Computed values

CAM-B3LYP run on 3R-copper(I) aluminate, -1% strain applied along the [0001] axis finished: theoretical minimum direct band gap = 7.188 eV
HSE06+D3(BJ) run on LaY2F3At6 (Cm) finished: V/N = 29 Å³/atom
r²SCAN run on ordered MgPbS0.5Se1.5 (No. 156) finished: V/N = 31 Å³/atom
PBEsol run on SrGeNb2O8 (C2/m), -3% biaxial strain in the (001) plane, other dimensions held finished: lowest q = 0 optical phonon frequency ν_opt (minus sign if imaginary) = 28.25 cm⁻¹
PET-OMAD-S (machine-learned potential) run on Sr2CuO3 (Immm) finished: V/N = 14 Å³/atom [expt.: volume 14.54 Å³/atom (diffraction)]
r²SCAN run on Ba2Ge (No. 225) finished: ν (Hill average) = 0.281, speed of sound (longitudinal, polycrystalline) = 2.889 km s⁻¹, isotropic aggregate V_S = 1.595 km s⁻¹, θ_D from elastic constants = 151.2 K
r²SCAN run on Ga7As4Sb3 (No. 160), in the Al7As4Sb3 lattice finished: mean nearest-neighbor separation = 2.512 Å, mean distance d_avg of the 4 nearest atoms from the Ga site = 2.554 Å
LDA (VWN) run on Co7In (No. 225) finished: mean density of states in a window of roughly ±0.2 eV centred on E_F = 1.652 states/eV per atom, spin polarization near E_F = -75.19 %, largest on-site spin moment = 1.686 μ_B
PBEsol run on Sr2Zn2In2CdGa3 (C2) finished: V/N = 23 Å³/atom
r²SCAN run on Zr2AgIn (No. 25) finished: mean density of states in a window of roughly ±0.2 eV centred on E_F = 0.738 states/eV per atom, ⟨v_F⟩ = 3.061 10⁵ m/s, Drude plasma energy ħω_p averaged over directions = 3.439 eV, orientation-averaged ρλ product = 16.37 10⁻¹⁶ Ω m²
PET-OMAD-S (machine-learned potential) run on MgZn2O3 (No. 164) finished: κ_l,avg (300 K) = 6.417 W m-1 K-1, κ_lat ⊥ c at room temperature = 6.790 W m-1 K-1, c-axis κ_lat at room temperature = 5.671 W m-1 K-1, isotropic average of the lattice thermal conductivity tensor at room temperature in the absence of isotopic disorder = 6.510 W m-1 K-1
r²SCAN run on NiPd3In2 (No. 164) (remark: without LO-TO splitting) finished: ω_max(Γ) = 194 cm⁻¹
OFR2 run on Pt2AuZn3 (No. 123), under an applied pressure of 1.5 GPa finished: V/N = 14 Å³/atom
TASK run on BAl3SbAs3 (No. 156) finished: mean density of states in a window of roughly ±0.2 eV centred on E_F = 0.043 states/eV per atom
HSE06 run on MgAg2SnTe4 (I-4), -1.2% uniaxial strain along [100] finished: lowest q = 0 optical phonon frequency ν_opt (minus sign if imaginary) = 30.79 cm⁻¹
PBEsol run on NbPd2 (No. 63) finished: mean density of states in a window of roughly ±0.2 eV centred on E_F = 0.833 states/eV per atom, Drude plasma energy ħω_p averaged over directions = 4.005 eV, orientation-averaged ρλ product = 11.47 10⁻¹⁶ Ω m²
PBEsol run on Nb2RuNi (P4/mmm) finished: mean density of states in a window of roughly ±0.2 eV centred on E_F = 0.865 states/eV per atom, ⟨v_F⟩ = 5.035 10⁵ m/s
MACE-MPA-0 (machine-learned potential) run on Cu2Sb (dicopper antimonide) (No. 194) finished: V/N = 17 Å³/atom [expt.: Cu2Sb (P4/nmm): volume 16.28 Å³/atom (diffraction)]
HISS run on fcc Ir (Fm-3m), -0.8% uniaxial strain along [110] finished: mean density of states in a window of roughly ±0.2 eV centred on E_F = 0.640 states/eV per atom, ⟨v_F⟩ = 10.24 10⁵ m/s
r2SCAN+rVV10 run on Bi2As2STe5 (R3m) (remark: without LO-TO splitting) finished: ω_max(Γ) = 224 cm⁻¹
HSE06+D3(BJ) run on CdTlF6 (No. 2) finished: ΔH_f = -1.6 eV atom⁻¹
GFN1-xTB (tight binding) run on MnP-type nickel monosilicide (No. 62), +1% strain applied along the [100] axis (remark: doubtful: it relaxed to a cell whose proportions differ from the given one's by over 8%) finished: V/N = 14 Å³/atom [expt.: unstrained NiSi (Pnma): volume 12.10 Å³/atom (diffraction)]
r2SCAN+rVV10 run on RuGe2 (No. 58) (remark: doubtful: it includes the strain energy of another functional's geometry) finished: ΔH_f = -0.1 eV atom⁻¹
LDA run on InGaCdO4 (No. 74) finished: ΔH_f = -1.7 eV atom⁻¹
PBEsol run on Ag2InScSe3S (No. 1) (remark: without LO-TO splitting) finished: ω_max(Γ) = 342 cm⁻¹
AM05 run on Ga4In2PSb5 (No. 156), +2.4% (11-20) biaxial strain, out-of-plane dimension fixed finished: theoretical band gap = 0.0 eV
mBJ run on ordered GaSe0.75S1.25 (No. 1), +2.4% biaxial strain parallel to (001) finished: theoretical band gap = 1.7 eV
HSE06 run on VZn3 (No. 194) (remark: doubtful) finished: spin polarization near E_F = -26.80 %
r²SCAN run on Cs3RbCu2P2 (Pm) finished: shortest bond length from Rb to its first coordination sphere = 3.534 Å, longest Rb–X distance (X = first-shell neighbor) = 4.018 Å
r2SCAN+D3(BJ) run on antifluorite dilithium telluride (No. 225), -1.5% (001) biaxial strain, out-of-plane dimension fixed (remark: without LO-TO splitting) finished: ω_max(Γ) = 330 cm⁻¹
LDA run on Y2InP (No. 166) finished: ⟨v_F⟩ = 4.662 10⁵ m/s
rev-vdW-DF2 run on Mo3S5Te (No. 8) finished: hole effective mass (harmonic mean over directions) = 0.898 mₑ